Simulation summary

At the r2SCAN meta-GGA level, Ag4Cu3Al (Pmm2) (+3% biaxial strain in the (100) plane, other dimensions held) shows a density of states within about 0.2 eV of the Fermi energy of 0.285 states/eV per atom and a mean in-plane normal stress in the tension-positive convention of 6.585 GPa.
At the PW91 level, YFe5 (P6/mmm) (biaxially strained by -1% in the (0001) plane) shows a density of states within about 0.2 eV of the Fermi energy of 0.861 states/eV per atom, a spin polarisation near the Fermi level of 2.87 % and a largest single-site spin moment (m_max) of 1.958 μB.
According to r2SCAN meta-GGA, ZrNbSi2 (Pmmm) (P = 2.5 GPa) has a density of states within about 0.2 eV of the Fermi energy of 0.513 states/eV per atom.
According to DFT (PBEsol), PdAu (R-3m) (+1% biaxial strain in the (0001) plane, other dimensions held) (remark: doubtful) has a density of states within about 0.2 eV of the Fermi energy of 0.669 states/eV per atom.
According to DFT (PBEsol), Sb3AgSn (Cm) (at the lattice parameters of In3AgSn) has a density of states within about 0.2 eV of the Fermi energy of 0.525 states/eV per atom.
According to DFT (PBE), O3-sodium titanium disulfide (R-3m) (remark: doubtful) has a density of states within about 0.2 eV of the Fermi energy of 0.513 states/eV per atom and a spin polarisation near the Fermi level of 33.93 %.
According to vdW-DF, MgCdW2O6 (R3) has a density of states within about 0.2 eV of the Fermi energy of 0.570 states/eV per atom.
As measured, unstrained NiMnSb (F-43m) has an ordered moment of 3.85 μB (for Mn, XMCD sum rules). At the TPSS level, C1b NiMnSb (+2.4% uniaxial deformation along [001], cell otherwise fixed) shows a density of states within about 0.2 eV of the Fermi energy of 0.245 states/eV per atom, a mean carrier speed at the Fermi energy of 8.124 10⁵ m/s, a spin polarisation near the Fermi level of 92.56 % and a largest single-site spin moment (m_max) of 3.721 μB.
At the optB88-vdW level, Al2Ga2SbBi3 (Pm) (remark: doubtful) shows a density of states within about 0.2 eV of the Fermi energy of 0.320 states/eV per atom.
Measurements on unstrained CrN (NaCl type) find an ordered moment of 2.4 μB (for Cr, low temperature, neutron diffraction). At the WC level, chromium(III) nitride (P-6m2) (at the lattice parameters of WN) shows a density of states within about 0.2 eV of the Fermi energy of 1.012 states/eV per atom, a mean carrier speed at the Fermi energy of 2.268 10⁵ m/s, a spin polarisation near the Fermi level of 38.85 % and a largest single-site spin moment (m_max) of 0.759 μB.
According to DFT (PBE), Pd5CdAs (P4/mmm) (-1.5% uniaxial strain along [001]) has a density of states within about 0.2 eV of the Fermi energy of 0.364 states/eV per atom, an elastic strain energy of 1.232 meV atom⁻¹ and a stress along the uniaxial loading direction (positive for tension) of -1.755 GPa.
At the revTPSS level, Sr2CoWS6 (Fm-3m) (P = 8 GPa) (remark: doubtful) shows a density of states within about 0.2 eV of the Fermi energy of 0.330 states/eV per atom and a spin polarisation near the Fermi level of 51.60 %.
At the optB88-vdW level, body-centered cubic gold shows a density of states within about 0.2 eV of the Fermi energy of 0.279 states/eV per atom, a mean carrier speed at the Fermi energy of 14.28 10⁵ m/s and an E − E_fcc of 19.77 meV atom⁻¹.
At the AM05 level, fluorite-type Al2Cu (initial symmetry I4/mmm) shows a density of states within about 0.2 eV of the Fermi energy of 0.279 states/eV per atom, a mean carrier speed at the Fermi energy of 11.56 10⁵ m/s and an energy difference ΔE with respect to the Fm-3m phase of -0.76 meV atom⁻¹.
According to DFT (PBE), Cs2Zn3GeAs4 (C222) has a density of states within about 0.2 eV of the Fermi energy of 0.130 states/eV per atom.
At the DFT (PBE) level, AgCuCoSn (F-43m) shows a density of states within about 0.2 eV of the Fermi energy of 0.719 states/eV per atom, a mean carrier speed at the Fermi energy of 4.194 10⁵ m/s, a spin polarisation near the Fermi level of -41.71 % and a largest single-site spin moment (m_max) of 0.862 μB.
At the DFT (PBE) level, Cr3C2N (P-62m) (+1.6% equibiaxial strain in (0001), other strain components zero) (remark: doubtful) shows a density of states within about 0.2 eV of the Fermi energy of 0.414 states/eV per atom, an elastic strain energy of 9.429 meV atom⁻¹ and a mean in-plane normal stress in the tension-positive convention of 11.91 GPa.
According to DFT (PBE), AlAg3 (Pm-3m) has a density of states within about 0.2 eV of the Fermi energy of 0.304 states/eV per atom and a mean carrier speed at the Fermi energy of 11.76 10⁵ m/s.
At the DFT-LDA level, Ti3SeS2 (Cm) (ε_[100] = -1.6%, uniaxial) (remark: doubtful) shows a density of states within about 0.2 eV of the Fermi energy of 0.206 states/eV per atom.
According to r2SCAN meta-GGA, Co5Pd (Cm) (spins ferromagnetic) has a density of states within about 0.2 eV of the Fermi energy of 0.766 states/eV per atom, a spin polarisation near the Fermi level of -68.09 % and a largest single-site spin moment (m_max) of 1.998 μB.
In the lab, Mn3AlC (Pm-3m) shows an ordered moment of 1.25 μB (perovskite type, for Mn). According to r2SCAN meta-GGA, Mn3AlC (Pm-3m) has a density of states within about 0.2 eV of the Fermi energy of 0.548 states/eV per atom, a spin polarisation near the Fermi level of -36.96 % and a largest single-site spin moment (m_max) of 3.232 μB.
At the DFT (PBE) level, VSnS3Se (P3m1) shows a density of states within about 0.2 eV of the Fermi energy of 0.460 states/eV per atom, a spin polarisation near the Fermi level of 71.75 % and a largest single-site spin moment (m_max) of 1.512 μB.
At the SCAN level, Cs2AuBiI6 (P4/mmm) (remark: doubtful) shows a density of states within about 0.2 eV of the Fermi energy of 0.131 states/eV per atom.
At the WC level, YGaPb (P-62m) (remark: doubtful) shows a density of states within about 0.2 eV of the Fermi energy of 0.523 states/eV per atom.
At the WC level, cubic lutetium dihydride shows a density of states within about 0.2 eV of the Fermi energy of 0.196 states/eV per atom and a mean carrier speed at the Fermi energy of 7.106 10⁵ m/s.
According to DFT (PBE), Ge2SbAuTe5 (P3m1) (biaxially strained by -1% in the (0001) plane) has a density of states within about 0.2 eV of the Fermi energy of 0.643 states/eV per atom, an elastic strain energy of 0.990 meV atom⁻¹ and a mean in-plane normal stress in the tension-positive convention of -0.577 GPa.
According to DFT (PBEsol), a sheet of Au2Te2Se (on the lattice of Bi2Te2Se) (remark: doubtful) has a density of states within about 0.2 eV of the Fermi energy of 0.608 states/eV per atom.
At the DFT (PBE) level, KLaCr2O6 (P4/mmm) (at 4 GPa) shows a density of states within about 0.2 eV of the Fermi energy of 0.486 states/eV per atom, a spin polarisation near the Fermi level of 99.78 % and a largest single-site spin moment (m_max) of 1.548 μB.
At the DFT (PBEsol) level, PdNi2 (Immm) shows a density of states within about 0.2 eV of the Fermi energy of 1.608 states/eV per atom, a mean carrier speed at the Fermi energy of 2.478 10⁵ m/s, a spin polarisation near the Fermi level of -80.77 %, a largest single-site spin moment (m_max) of 0.724 μB, a direction-averaged ωp of 6.678 eV and a directionally averaged resistivity–mean free path product of 4.582 10⁻¹⁶ Ω m².
According to DFT (PBEsol), MoC2 (P6_222) has a density of states within about 0.2 eV of the Fermi energy of 0.341 states/eV per atom.
At the DFT (PBEsol) level, MgIr2Al (Fm-3m) shows a density of states within about 0.2 eV of the Fermi energy of 0.284 states/eV per atom and a mean carrier speed at the Fermi energy of 9.277 10⁵ m/s.
According to DFT (PBE), Hf3ZrN4 (Cmmm) (P = 1.5 GPa) has a density of states within about 0.2 eV of the Fermi energy of 0.324 states/eV per atom.